DFT results

| Crystal | Symmetry | Case | Method | Remark | Highest Γ-point phonon frequency [1/cm] | measured |
|---|---|---|---|---|---|---|
| rhombohedral lithium indium oxide | R-3m | - | DFT-PBEsol | without LO-TO splitting | 812 | - |
| trigonal Co$_5$Ag$_6$Au | P3m1 | - | PET-OMat-S (machine-learned potential) | without LO-TO splitting | 257 | - |
| rhombohedral scandium aluminate | R3c | +3% biaxial strain in the (0001) plane | SevenNet-0 (machine-learned potential) | without LO-TO splitting | 659 | - |
| NaYIr5Au5 | Cmm2 | - | PET-MAD-S 1.6 (machine-learned potential) | without LO-TO splitting | 269 | - |
| CuAu-I ordered InGaAs$_2$ | P-4m2 | +3% uniaxial strain along [110] | DFT-PBEsol | without LO-TO splitting | 234 | - |
| monoclinic LiFeS$_2$O$_8$ | C2/m | - | SevenNet-l3i5 (machine-learned potential) | without LO-TO splitting | 1226 | - |
| trigonal B$_3$NPAs | P3m1 | - | DFT-PBEsol | without LO-TO splitting | 955 | - |
| tetragonal CaMnF$_4$ | I4/mcm | -2.4% biaxial strain in the (001) plane | DFT-PBE | without LO-TO splitting | 428 | - |
| trigonal SnGeSe$_4$ | P-3m1 | - | PBE+D3(BJ) | without LO-TO splitting | 271 | - |
| chalcopyrite CuInSe2 | I-42d | -2% uniaxial strain along [001] | MACE-MPA-0+D3(BJ) (machine-learned potential) | without LO-TO splitting | 215 | unstrained CuInSe2 (I-42d): highest zone-centre phonon = 212 cm⁻¹ (unpolarised far-infrared reflectivity) |
| trigonal Si$_3$Ge$_2$Sn | P3m1 | - | DFT-PBEsol | without LO-TO splitting | 443 | - |
| 2H-silicon carbide | - | +0.75% biaxial strain in the (0001) plane | DFT (r2SCAN) | without LO-TO splitting | 839 | unstrained SiC (3C (zinc blende), F-43m): highest zone-centre phonon = 797.5 cm⁻¹ (292 K, FTIR reflectance) |
| trigonal In$_8$Te$_3$Se$_3$S$_2$ | P3m1 | - | MACE-MPA-0+D3(BJ) (machine-learned potential) | without LO-TO splitting | 267 | - |
| 1T-tin diselenide | - | +2% biaxial strain in the (0001) plane, other dimensions held | MACE-MPA-0+D3(BJ) (machine-learned potential) | without LO-TO splitting | 205 | - |
| zinc oxide | - | - | DFT-PBEsol | without LO-TO splitting | 531 | highest zone-centre phonon = 551.7 cm⁻¹ (single crystal, 10 K, inelastic neutron scattering) |
| B1 tantalum carbide | - | - | DFT-PBE | without LO-TO splitting | 539 | - |
| tetragonal CdZnSe$_2$ | P-4m2 | - | DFT-PBE | without LO-TO splitting | 188 | - |
| L10 PdPt | - | - | DFT-PBE | without LO-TO splitting | 200 | - |
| TiTaRu2 | P4/mmm | - | DFT-PBEsol | without LO-TO splitting | 279 | - |
| rhombohedral Na$_2$V$_2$O$_3$S$_3$ | R3m | - | SevenNet-l3i5 (machine-learned potential) | without LO-TO splitting | 782 | - |
| indium arsenide | - | +0.75% biaxial strain in the (110) plane | DFT-PBE | without LO-TO splitting | 199 | unstrained InAs (zincblende, F-43m): highest zone-centre phonon = 217.4 cm⁻¹ (300 K, polarized micro-Raman) |
| orthorhombic In$_2$GaP$_3$ | Imm2 | -1.6% uniaxial strain along [001] | DFT-PBEsol | without LO-TO splitting | 362 | - |
| alpha-cristobalite silica | P4$_1$2$_1$2 | - | optB88-vdW | without LO-TO splitting | 1091 | highest zone-centre phonon = 1196 cm⁻¹ (powder, infrared spectroscopy) |
| trigonal CaZn$_2$S$_2$Se | P3m1 | - | DFT-PBEsol | without LO-TO splitting | 351 | - |